## CoAuGeSi (#31), (1 0 0) face, 5.4 Å film
DFT (PBEsol) results
E_surf: 1.4 J/m²

## FeCo3PtNi3 (P-4m2)
DFT (PBE) results
average DOS within approximately ±0.4 eV of the Fermi level: 1.125 states/eV per atom
spin polarization ratio near the Fermi energy: -49.75 %
maximum local spin moment: 2.628 Bohr magnetons

## β-MgCl2 (P-3m1)
HSE06@PBE results
calculated largest energy gap near the Fermi level: 6.916 eV
calculated electronic gap between occupied and empty levels: 6.916 eV
experiment: MgCl2 (R-3m): band gap 9.2 eV

## Ba4F4I3Cl (#107)
HSE06@PBE results
calculated band gap E_g: 5.1 eV

## m-LaNbO4
DFT (PBEsol) results
V/N: 14 Å^3/atom
experiment: volume 13.95 Å³/atom (diffraction)

## β-Si3N4
CHGNet 0.3.0+D3(BJ) (machine-learned potential) results
V/N: 10 Å^3/atom
experiment: volume 10.39 Å³/atom (200 K, diffraction)

## SrNbO3 (#166)
DFT (r2SCAN) results
average DOS within approximately ±0.4 eV of the Fermi level: 0.234 states/eV per atom

## L12 NbZn3 (#221), (1 1 1) face, 6.8 Å film
DFT (PBEsol) results
work function φ: 4.2 eV